Simulation summary

| Crystal | Symmetry | Theory | Equilibrium volume V$_0$ from ML force field relaxation only (no DFT relaxation) [Å³/atom] | ΔE$_f$ with both energy and relaxation from an ML potential instead of DFT [eV atom⁻¹] | ΔE$_{MLIP}$ vs. competing phases (MLIP-relaxed, not DFT-relaxed) [meV atom⁻¹] | observed |
|---|---|---|---|---|---|---|
| Ca$_2$CO$_4$ | No. 62 | a learned potential, on a structure that the potential relaxed and DFT didn't | 13.30 | -2.661 | 92 | volume = 9.22 Å³/atom (diffraction) |
| Nb2B3S | P-3m1 | a learned potential, on a structure that the potential relaxed and DFT didn't | 11.42 | -0.899 | 10 | - |
| AuScTe3 | Cm | a learned potential, on a structure that the potential relaxed and DFT didn't | 27.49 | -0.566 | 158 | - |
| FeInWO$_6$ | No. 150 | a learned potential, on a structure that the potential relaxed and DFT didn't | 11.29 | -1.994 | 11 | - |
| Zr$_3$TaTc$_4$C$_4$ | No. 28 | a learned potential, on a structure that the potential relaxed and DFT didn't | 13.07 | -0.577 | 88 | - |
| Hf$_2$Nb$_2$TeS | No. 99 | a learned potential, on a structure that the potential relaxed and DFT didn't | 20.02 | -0.814 | 64 | - |
| Ti$_8$OsCuBeTe | No. 2 | a learned potential, on a structure that the potential relaxed and DFT didn't | 15.95 | -0.231 | 97 | - |
| CaAl$_2$SiC$_3$ | No. 62 | a learned potential, on a structure that the potential relaxed and DFT didn't | 12.13 | -0.227 | 146 | - |
| SnS3 | I212121 | a learned potential, on a structure that the potential relaxed and DFT didn't | 25.55 | -0.267 | 124 | - |
| V$_7$Co$_5$H$_{10}$ | No. 115 | a learned potential, on a structure that the potential relaxed and DFT didn't | 7.99 | -0.119 | 70 | - |
| LiMgBe$_3$P$_3$ | No. 160 | a learned potential, on a structure that the potential relaxed and DFT didn't | 13.39 | -0.561 | 70 | - |
| BiSc$_3$Te$_6$ | No. 148 | a learned potential, on a structure that the potential relaxed and DFT didn't | 31.93 | -1.042 | 65 | - |
| LiHgBi | No. 62 | a learned potential, on a structure that the potential relaxed and DFT didn't | 25.64 | -0.256 | 53 | - |
| ZrCoB$_2$ | No. 62 | a learned potential, on a structure that the potential relaxed and DFT didn't | 10.32 | -0.666 | 146 | - |
| Tl$_2$YAuS$_3$ | No. 11 | a learned potential, on a structure that the potential relaxed and DFT didn't | 25.50 | -0.949 | 105 | - |
| BeSi$_2$O$_5$ | No. 2 | a learned potential, on a structure that the potential relaxed and DFT didn't | 12.41 | -3.147 | 38 | - |